Simulation summary

PET-OMat-S (machine-learned potential) run on CoPt2Ni [Pmmm] finished: average volume per atom = 13.4 Å³ per atom
SevenNet-l3i5 (machine-learned potential) run on lead sulphite [P21/m] finished: average volume per atom = 15.6 Å³ per atom [experiment: volume = 14.77 Å³/atom (diffraction)]
DFT-PBE run on NaLuO2 [I41/amd] finished: average volume per atom = 12.7 Å³ per atom
PET-MAD-S 1.6 (machine-learned potential) run on Au2PdBi [P4/mmm] finished: average volume per atom = 19.5 Å³ per atom
MS2 run on ordered Sn0.25Si0.25Ge0.5 [P-4m2] finished: average volume per atom = 24.6 Å³ per atom
DFT-PBEsol run on gudmundite (FeSbS) finished: average volume per atom = 16.0 Å³ per atom [experiment: volume = 16.59 Å³/atom (diffraction)]
DFT-PBEsol run on PtNiGeSi [Pmm2] finished: average volume per atom = 13.7 Å³ per atom
DFT-PBEsol run on GST-124 [R-3m] finished: average volume per atom = 28.9 Å³ per atom
MACE-MPA-0 (machine-learned potential) run on RuCoZnGe [F-43m] finished: average volume per atom = 13.0 Å³ per atom
DFT-r2SCAN run on KNi2Se2 [I4/mmm] finished: average volume per atom = 19.9 Å³ per atom [experiment: volume = 20.49 Å³/atom (300 K, diffraction)]
PET-MAD-S 1.6 (machine-learned potential) run on ordered Si0.5Sn0.5 [Imm2] finished: average volume per atom = 27.1 Å³ per atom
DFT (LDA) run on Fe2Ni3 [C2/m] finished: average volume per atom = 10.3 Å³ per atom
DFT-PBEsol run on ScInGe2O7 [C2] finished: average volume per atom = 12.7 Å³ per atom
DFT-PBE run on HfTa5N6 [C2/m] finished: average volume per atom = 11.0 Å³ per atom
MACE-MPA-0 (machine-learned potential) run on MnP-type tungsten monophosphide finished: average volume per atom = 14.6 Å³ per atom [experiment: volume = 14.39 Å³/atom (diffraction)]
rev-vdW-DF2 run on FeSe [P4/nmm] (remark: doubtful) finished: average volume per atom = 18.1 Å³ per atom [experiment: volume = 19.65 Å³/atom (293 K, diffraction)]